Computed values

At the r²SCAN level, CuTi₂B₂ (Cmmm) shows an average volume per atom of 10.8 Å3/atom. According to BEEF-vdW, In₂GaZnAu₄Ba₂ (C222) ((001) in-plane biaxial strain of +1%) has an average volume per atom of 26.6 Å3/atom. According to HISS+SOC, Ru₃HfB (Pm3̄m) has an average volume per atom of 13.4 Å3/atom. At the SevenNet-0+D3(BJ) (machine-learned potential) level, InCd₂AgO₄ (I4̄2m) shows an average volume per atom of 16.7 Å3/atom. At the LDA level, ordered In₀.₅Ga₀.₂₅Al₀.₂₅P (I4̄) shows an average volume per atom of 22.2 Å3/atom. At the TM level, In₂Sr (Imma) shows an average volume per atom of 28.9 Å3/atom. According to r2SCAN+rVV10+SOC, La2Cu2Sn (Immm) has an average volume per atom of 23.4 Å3/atom. As measured, VCl3 (R-3) has a volume of 22.62 Å³/atom (diffraction). At the PET-OMat-S (machine-learned potential) level, VCl₃ (R3̄c) shows an average volume per atom of 21.8 Å3/atom. According to r²SCAN, Cu₂PtTi (P4/mmm) has an average volume per atom of 13.7 Å3/atom. As measured, TiAg (P4/mmm) has a volume of 17.17 Å³/atom (diffraction). At the EAM (force field) level, TiAg (P6̄m2) shows an average volume per atom of 17.6 Å3/atom. At the r2SCAN+SOC level, Sn₂Ru₂LaCa (P4mm) ((001) in-plane biaxial strain of +4.5%) shows an average volume per atom of 26.1 Å3/atom. Measurements on W (Im-3m) find a volume of 15.85 Å³/atom (diffraction). At the r²SCAN level, W (P6/mmm) shows an average volume per atom of 16.3 Å3/atom.